Calculations on the scandium cobalt nickel boride ScCo2NiB (space group P4/mmm) with DFT (r2SCAN) yield a V_zz(Sc) of -1.10 ×10²¹ V/m², an EFG asymmetry parameter η at the Sc site of 0.00, a Sc quadrupolar coupling magnitude of 5.86 MHz, a highest nuclear quadrupole resonance frequency of scandium of 1.26 MHz, a V_zz(Co) of -4.91 ×10²¹ V/m² and an EFG asymmetry parameter η at the Co site of 0.11. With DFT (r2SCAN), we obtain for CsBC3BrF9 (space group P2_13) a Pugh ratio (K/G) of 2.14, a longitudinal speed of sound of 2.13 km s⁻¹, a transverse sound velocity of 1.14 km s⁻¹, an average speed of sound of 1.28 km s⁻¹, a T_Debye of 151 K and a lower limit of lattice thermal conductivity of 0.39 W m-1 K-1. With DFT (r2SCAN), we obtain for the Ca-Ag-Al compound Ca2AgAl2 (space group C2/m) an elastic constant C44 of 29.4 GPa, an elastic constant C55 of 18.4 GPa, an elastic constant C66 of 25.2 GPa, an elastic constant C15 of -3.4 GPa, an elastic constant C25 of 4.9 GPa and an elastic constant C35 of 0.3 GPa. With DFT (r2SCAN), we obtain for Na2N2O3·H2O (space group Pbcm) an E_form of -0.90 eV atom⁻¹. With DFT (r2SCAN), we obtain for the Mg-Zr-Pd-Ga compound MgZrPd2Ga2 (space group P-3m1) a number of electrons in occupied 4p states per Ga atom of 2.5 and a normalized first moment of the occupied Ga 4p projected density of states about E_F of -2.86 eV. Calculations on the Mg-Ag-Zn compound Mg2Ag4Zn (space group Cmmm) with DFT (r2SCAN) yield a mean Bader charge on magnesium atoms of 1.52 e, a mean Bader charge on silver atoms of -0.75 e and a mean Bader charge on zinc atoms of -0.02 e. Calculations on BaPd2Au3 (space group P6/mmm) with DFT (r2SCAN) yield an unscreened free-carrier plasma energy ħω_p of 4.93 eV, a minimum unscreened plasma energy over polarizations of 4.74 eV, a −ε_1/ε_2 at 633 nm of 0.28, a solar absorptance of an opaque sample of 45 %, a light transmittance τ_v of a 10 nm layer of 32 % and an average interband dielectric loss factor ε″ over the 800–2500 nm band of 16. Calculations on IrTe2Br (space group R3m) with r²SCAN+rVV10 yield an effective mass of conduction electrons within the a–b plane of 1.2 m0 and a m_e* along c of 0.34 m0. Calculations on KMgBi (space group P4/nmm) with r²SCAN+rVV10 yield a modulus of rigidity of 14.8 GPa, an elastic modulus of 36.8 GPa, a Poisson's coefficient ν of 0.24, a calculated density of 4.57 g/cm³, a B of 23.7 GPa and an elastic anisotropy (universal index) of 0.61. With r²SCAN+U, we obtain for cryolite-type Na3NiF6 a compression modulus of 55 GPa. With DFT (r2SCAN), we obtain for InPO4 (space group Pnma) a modulus of rigidity of 55.4 GPa, an elastic modulus of 141 GPa, a Poisson's coefficient ν of 0.27, a calculated density of 4.67 g/cm³, a B of 100 GPa and an elastic anisotropy (universal index) of 0.22. In the lab, InPO4 (Cmcm) shows a density of 4.9 g/cm³ and a bulk modulus of 97 GPa (powder, synchrotron XRD in a diamond anvil cell). Calculations on TiGeSi (space group Fdd2) with DFT (r2SCAN) yield an average interband dielectric loss factor ε″ over the 800–2500 nm band of 26.